Calculated properties

NbPt3 (Pm-3m) was studied in r²SCAN, where its mean atomic volume equals 15.7 Å3/atom. When NbPt3 (P21/m) is measured, the volume is 15.35 Å³/atom (diffraction).
Within GGA-PBEsol, VWCuPt (Pmmm, no. 47) is found to have an electron-phonon resistivity at 300 K of 34.0 uOhm cm.
Within r²SCAN, Ti$_{6}$Rh$_{2}$MnCo$_{3}$ (I4mm, no. 107) (remark: doubtful) is found to have a ΔH$_{f}$ of -0.54 eV per atom.
Within DFT-LDA, Zn$_{3}$S$_{2}$Te (Imm2, no. 44) is found to have a calculated direct band gap of 0.967 eV.
Within r²SCAN, TaNbAu (P4/nmm, no. 129) (constrained to the TaNbPd lattice) is found to have a phonon-limited in-plane resistivity ρ$_{ab}$ at 300 K of 18.15 uOhm cm, an e-ph resistivity at 300 K (I ∥ c) of 23.12 uOhm cm, a λ$_{ep}$ of 0.484 and an electron mean free path at 300 K of 6.538 nm.
Within HSE, beta1-Cu3Al (Fm-3m) (-1.5% uniaxial strain along [111]) is found to have a DOS within ~0.2 eV of E$_{F}$ of 0.219 states/eV per atom, a mean carrier speed at the Fermi energy of 14.38 10⁵ m/s, an E(ε) − E(0) of 1.509 meV atom⁻¹ and a uniaxial normal stress (compression negative) of -3.204 GPa.
TiPdZnIn (F$\bar{4}$3m, no. 216) was studied in PET-OMat-S (machine-learned potential), where its G$_{Hill}$ equals 24.32 GPa, its E$_{VRH}$ equals 68.12 GPa, its C$_{11}$ equals 120.9 GPa, its C$_{12}$ equals 110.4 GPa, its C$_{44}$ equals 58.31 GPa and its ν$_{VRH}$ equals 0.400.
Within r2SCAN+SOC, Ag$_{2}$HgSnS$_{4}$ (I$\bar{4}$2m, no. 121) (uniaxial strain ∥ [001]: +1%) is found to have a mean atomic volume of 24.7 Å3/atom.